Bi$_2$CdK$_4$ [R$\bar{3}$m, rhombohedral] | PBEsol (remark: doubtful) | hole mass (harmonic mean over directions): 1.253 m_e
Ga$_2$ScYN$_4$ [P4/mmm, tetragonal], lattice fixed to that of YScIn$_2$N$_4$ | r²SCAN | mean distance to the nearest neighbour: 2.342 Å | mean distance from the Ga site to its 6 nearest neighbours: 2.346 Å
AuPtCa$_2$P$_2$ [P$\bar{6}$m2, hexagonal] | r²SCAN | density of states within about 0.2 eV of the Fermi level: 0.236 states/eV per atom
α-silicon nitride [P31c, trigonal], +3% (11$\bar{2}$0) biaxial strain | GFN1-xTB (tight binding) | energy relative to the unstrained cell: 21.95 meV/atom | mean in-plane stress, positive in tension: 9.980 GPa
KAlSiO4 [I-4], +2.4% biaxial strain in the (110) plane | HSE06 | calculated smallest direct gap: 6.245 eV
NaScTe$_2$ [P$\bar{3}$m1, trigonal] | LDA | hole mass (harmonic mean over directions): 0.236 m_e
PtSnS$_3$Se [Cm, monoclinic] | r2SCAN+rVV10 | calculated smallest direct gap: 1.340 eV
HfMoSe₂Te₂ [P6̄m2], cell parameters taken from TiMoSe₂Te₂ | EV93 | density of states within about 0.2 eV of the Fermi level: 0.534 states/eV per atom
BiHBr2 [P63/mmc] | r2SCAN+rVV10 | formation energy: -0.52 eV per atom
NaGeO$_6$I [P312, trigonal] | HSE06 (remark: without LO-TO splitting) | highest zone-center phonon frequency: 742 cm⁻¹
Ag$_2$SrSiSSe$_3$ [P1, triclinic] | OFR2 | mean electron effective mass: 0.23 electron masses
AlAu [P-3m1], 4 + 4 superlattice | r²SCAN | resistivity at 300 K: 9.1 μΩ cm [observed: AlAu (monoclinic B31, P21/m): resistivity 12.4 μΩ cm]
RuNiGe2 [P4/mmm] | r²SCAN | density of states within about 0.2 eV of the Fermi level: 0.466 states/eV per atom | mean Fermi velocity: 4.519 10⁵ m/s | Drude plasma energy (mean over directions): 5.370 eV | Drude plasma energy (in the basal plane): 5.720 eV | Drude plasma energy (along c): 4.591 eV | resistivity times mean free path, ρλ (mean over directions): 11.13 10⁻¹⁶ Ω m²
Sn$_3$Ca$_2$O$_8$ [C2/m, monoclinic], -2% [010] uniaxial strain | AM05 | calculated smallest direct gap: 3.113 eV
N (nitrogen) [C2/c, monoclinic], +2% [001] uniaxial strain | HSE06+D3(BJ) | calculated band gap: 9.57 eV [observed: N2 (Pa-3): optical gap 8.5 eV (film, 6 K, VUV absorption)]
ordered In$_{0.75}$Ga$_{0.25}$Sb [Amm2, orthorhombic] | HSE06 | calculated smallest direct gap: 0.165 eV
NaK$_2$P [F$\bar{4}$3m, cubic] | PET-OMat-S (machine-learned potential) | volume: 28.1 Å³ per atom
scheelite-type LuVO4 [I41/a], +2.4% biaxial strain in the (110) plane | r²SCAN | volume: 11.6 Å³ per atom [observed: unstrained LuVO4 (I41/amd): volume 12.80 Å³/atom (298 K, diffraction)]
Al$_2$CuSe$_3$I [Cm, monoclinic], external pressure of 8 GPa | LDA | volume: 21.3 Å³ per atom
BiIn$_3$Te$_4$ [I4/mmm, tetragonal] | PET-OMat-S (machine-learned potential) | lowest optical phonon at the zone centre (negative if imaginary): 11.07 cm⁻¹
Ti4Nb3 [R-3m] | r²SCAN | calculated band gap: 0.00 eV
Al$_2$Cs$_2$As$_2$S [C2/m, monoclinic], external pressure of 2 GPa | PET-OMat-S (machine-learned potential) | volume: 28.5 Å³ per atom
BeSrSbH [P3m1, trigonal], +3% uniaxial deformation along [0001], cell otherwise fixed | PBEsol | lowest optical phonon at the zone centre (negative if imaginary): 117.1 cm⁻¹
Ir$_2$VTaO$_8$ [Immm, orthorhombic] | LDA | density of states within about 0.4 eV of the Fermi level: 0.480 states/eV per atom | largest spin moment on one atom: 0.001 μB
GaIn$_2$Hf [I$\bar{4}$m2, tetragonal] | PBEsol | formation energy: -0.18 eV per atom
GeBi4Te7 [P-3m1], -2.4% uniaxial strain along [11-20], other dimensions held | optB86b-vdW | energy relative to the unstrained cell: 4.722 meV/atom | uniaxial stress, positive in tension: -1.925 GPa
CuNiMg$_4$ [I422, tetragonal] | PBEsol | bulk modulus: 64 GPa
CaCu2Au3 [P6/mmm], on the lattice of CaCu2Zn3 | PBEsol | density of states within about 0.2 eV of the Fermi level: 0.306 states/eV per atom | Drude plasma energy (mean over directions): 5.799 eV | Drude plasma energy (in the basal plane): 4.758 eV | Drude plasma energy (along c): 7.457 eV | resistivity times mean free path, ρλ (mean over directions): 11.90 10⁻¹⁶ Ω m² | resistivity times mean free path, ρλ (in the basal plane): 16.40 10⁻¹⁶ Ω m²
NiCd$_5$O$_6$ [C2/m, monoclinic] | r2SCAN+rVV10 | net magnetic moment: 0.17 μB per atom
HfTiCAs [P6$_3$mc, hexagonal] | PET-MAD-S 1.6 (machine-learned potential) | shear modulus (Hill average): 127.9 GPa | Young's modulus (Hill average): 302.6 GPa | elastic constant C11: 293.0 GPa | elastic constant C12: 74.25 GPa | elastic constant C13: 89.79 GPa | elastic constant C33: 345.0 GPa
NaLaO$_2$ (sodium lanthanum oxide) [R3m, rhombohedral] | r²SCAN | mean electron effective mass: 0.50 electron masses
In$_2$Au [Fm$\bar{3}$m, cubic], +1.5% [110] uniaxial strain | revTPSS | density of states within about 0.2 eV of the Fermi level: 0.339 states/eV per atom | mean Fermi velocity: 11.89 10⁵ m/s | energy relative to the unstrained cell: 0.261 meV/atom | uniaxial stress, positive in tension: 0.528 GPa